Computed values

orthorhombic manganese silicon nitride (Pna2_1, orthorhombic), AFM stacking of FM (001) layers by PBEsol => largest local magnetic moment (spin contribution) 3.548 μ_B, energy difference ΔE with respect to the ferromagnetically initialised state -271.5 meV per Mn atom
monoclinic Ca2Ti2MnO8 (C2/m, monoclinic), +2% equibiaxial strain in (001) by r2SCAN => largest local magnetic moment (spin contribution) 2.490 μ_B
cubic cobalt rhodite (Fd-3m, cubic), -1% equibiaxial strain in (001) by PBEsol => largest local magnetic moment (spin contribution) 2.275 μ_B, E_strain 1.936 meV atom⁻¹, mean in-plane stress σ∥ (positive = tensile) -2.694 GPa; vs observed: unstrained CoRh2O4 (cubic spinel, Fd-3m): ordered moment 3.11 μB (for Co, 4 K, neutron powder diffraction)
orthorhombic vanadium(III) oxychloride (Pmmn, orthorhombic), biaxially strained by +2.25% in the (001) plane, cell otherwise fixed by HSE06+D3(BJ) => largest local magnetic moment (spin contribution) 1.554 μ_B; vs observed: unstrained VOCl (Pmmn): ordered moment 1.3 μB (for V, 2 K, neutron powder diffraction)
monoclinic Cd2Mn3O8 (C2/m, monoclinic), -1.5% equibiaxial strain in (010) by PBEsol+U => largest local magnetic moment (spin contribution) 2.890 μ_B
corundum vanadium sesquioxide, +1.5% [0001]/[1-100] shear strain by PBEsol => largest local magnetic moment (spin contribution) 1.018 μ_B, E_strain 1.080 meV atom⁻¹, shear component of the stress tensor 2.478 GPa; vs observed: unstrained V2O3 (R-3c): ordered moment 1.2 μB (for V)
MnGeO3 (R3c), at 2.5 GPa by PBEsol+U (remark: not the ground state) => largest local magnetic moment (spin contribution) 4.628 μ_B; vs observed: MnGeO3 (orthopyroxene (enstatite type), Pbca) at ambient pressure: ordered moment 4.37 μB (for Mn, 1.1 K, first Mn sublattice, neutron diffraction)
orthorhombic VNbSe4 (Pmma, orthorhombic) by HSE06 => largest local magnetic moment (spin contribution) 1.700 μ_B
Co4SiO7 (P63) by r2SCAN => largest local magnetic moment (spin contribution) 2.780 μ_B
orthorhombic KCo3F10 (Pma2, orthorhombic) by PBE+U => largest local magnetic moment (spin contribution) 3.230 μ_B
hexagonal CsK2Cr2F9 (P-62c, hexagonal) by PBE+U => largest local magnetic moment (spin contribution) 2.900 μ_B
orthorhombic PdNiTl (Pnma, orthorhombic) by PBE => largest local magnetic moment (spin contribution) 0.000 μ_B
orthorhombic Ba2Ni5Ga4 (Cmce, orthorhombic) by PBE => largest local magnetic moment (spin contribution) 0.000 μ_B
tetragonal PbVO3 (P4mm, tetragonal), spin-polarized, FM by HSE06 => largest local magnetic moment (spin contribution) 1.003 μ_B
tetragonal HfVO4 (P-4m2, tetragonal), cell parameters taken from HfSnO4 by vdW-DF-cx => largest local magnetic moment (spin contribution) 1.042 μ_B
triclinic Na3LiCrO4 (P-1, triclinic) by PBE+U => largest local magnetic moment (spin contribution) 1.960 μ_B
NiVSbO6 (Cc), on the lattice of NiVBiO6 by PBEsol => largest local magnetic moment (spin contribution) 1.440 μ_B
trigonal Cs2LiFeF6 (P-3m1, trigonal), cell parameters taken from Rb2LiFeF6 by AM05 => largest local magnetic moment (spin contribution) 4.103 μ_B
tetragonal LaNi4Sn2 (I4/mcm, tetragonal) by PBE => largest local magnetic moment (spin contribution) 0.000 μ_B
hexagonal Ti2NiAl3 (P6_3/mmc, hexagonal) by PBE => largest local magnetic moment (spin contribution) 0.000 μ_B
rhombohedral Pb2ZrRuO6 (R3m, rhombohedral), at 8 gigapascals by HSE06 => largest local magnetic moment (spin contribution) 1.154 μ_B
rhombohedral NaCrSe2 (R-3m, rhombohedral) by revPBE => largest local magnetic moment (spin contribution) 2.846 μ_B; vs observed: ordered moment 2.3 μB (for Cr, neutron diffraction)
FeHfO3 (R-3) by r2SCAN => largest local magnetic moment (spin contribution) 3.484 μ_B
orthorhombic NaYCrO4 (Pbcm, orthorhombic) by PBE+U => largest local magnetic moment (spin contribution) 2.090 μ_B
tetragonal NaVO2S (P4/mmm, tetragonal), cell parameters taken from NaTaO2S by PBEsol => largest local magnetic moment (spin contribution) 0.000 μ_B
tetragonal chromium nitride (I4/mmm, tetragonal) by PBE => largest local magnetic moment (spin contribution) 1.933 μ_B; vs observed: CrN (orthorhombic, Pnma): ordered moment 2.4 μB (for Cr)
HgCr2S4 (Fd-3m) by revTPSS => largest local magnetic moment (spin contribution) 2.964 μ_B; vs observed: ordered moment 2.71 μB (for Cr, 4.2 K)
hexagonal Li2MnV3O8 (P6_3mc, hexagonal) by AM05 => largest local magnetic moment (spin contribution) 3.606 μ_B
trigonal Cd3MnAs2I2 (P3m1, trigonal), AFM stacking of FM (10-10) layers by HSE06 => largest local magnetic moment (spin contribution) 4.443 μ_B
tetragonal thulium vanadate (I4_1/amd, tetragonal), -2% uniaxial strain parallel to [110] by PBE => largest local magnetic moment (spin contribution) 1.855 μ_B, E_strain 1.212 meV atom⁻¹, applied uniaxial stress (σ > 0 for tension) -1.367 GPa
orthorhombic CoNi3O4 (Cmmm, orthorhombic) by r2SCAN+rVV10 => largest local magnetic moment (spin contribution) 2.587 μ_B
cubic Mn3Ni4ZnO12 (Im-3, cubic) by PBE+U => largest local magnetic moment (spin contribution) 3.890 μ_B